{"compound": "Ce₂ZnZrO₆", "space_group": "Fm3̄m, no. 225", "method": "r²SCAN", "largest spin moment on one atom [μB]": 0.985}
{"compound": "CsMnI3", "space_group": "P63/mmc", "system": "+2% biaxial strain in the (0001) plane", "method": "r²SCAN", "largest spin moment on one atom [μB]": 4.465, "energy relative to the unstrained cell [meV/atom]": 2.785, "mean in-plane stress, positive in tension [GPa]": 0.514, "observed": "unstrained CsMnI3 (P63/mmc): ordered moment 3.7 μB (powder, for Mn, neutron diffraction)"}
{"compound": "Li₂Co₃F₈", "space_group": "R3̄m, no. 166", "system": "under 2 GPa pressure", "method": "rev-vdW-DF2", "remark": "doubtful: the run may have ended in a false, metastable or unconverged electronic or spin state", "largest spin moment on one atom [μB]": 2.651}
{"compound": "WTi₃O₈", "space_group": "C2/m, no. 12", "method": "HSE", "largest spin moment on one atom [μB]": 1.038}
{"compound": "Ba₃CoRhO₆", "space_group": "C2/c, no. 15", "method": "PBE+U", "largest spin moment on one atom [μB]": 2.630}
{"compound": "VNbO₄", "space_group": "Pmma, no. 51", "system": "ferromagnetic", "method": "HSE", "largest spin moment on one atom [μB]": 1.713}
{"compound": "vanadium sesquioxide (V₂O₃)", "space_group": "Pnma, no. 62", "method": "GGA-PBE", "remark": "doubtful", "largest spin moment on one atom [μB]": 1.665, "observed": "V2O3 (monoclinic, C2/c): ordered moment 1.2 μB (for V, neutron diffraction)"}
{"compound": "O3-type sodium chromite", "system": "uniaxially strained by -1% along [11̄00]", "method": "GGA-PBEsol", "remark": "not the ground state", "largest spin moment on one atom [μB]": 2.824, "energy relative to the unstrained cell [meV/atom]": 0.931, "uniaxial stress, positive in tension [GPa]": -2.694}
{"compound": "NaLiNi₂O₄", "space_group": "C2/m, no. 12", "system": "under biaxial strain of -2% in the (001) plane", "method": "GGA-PBE", "largest spin moment on one atom [μB]": 0.699, "energy relative to the unstrained cell [meV/atom]": 6.145, "mean in-plane stress, positive in tension [GPa]": -5.118}
{"compound": "H₂NiO₂", "space_group": "P3̄m1, no. 164", "system": "under 2 GPa pressure", "method": "LDA+U", "largest spin moment on one atom [μB]": 1.766, "observed": "H2NiO2 (beta, brucite type, P-3m1) at ambient pressure: ordered moment 2 μB (powder, for Ni, neutron diffraction)"}
{"compound": "MgZnV₂F₁₀", "space_group": "C2, no. 5", "method": "optB88-vdW", "largest spin moment on one atom [μB]": 1.841}
{"compound": "Mn5B2As", "space_group": "I4/mcm", "method": "GGA-PBE", "largest spin moment on one atom [μB]": 1.960}